Simulation summary

Formula  Symmetry  Theory  Incompressibility [GPa]  experiment
Mg1 Nb4 O12 V1  No. 1  r2SCAN+U  115  -
gamma-copper monobromide  No. 216  DFT (r2SCAN)  50  bulk modulus = 36.6 GPa (powder, high-pressure neutron diffraction)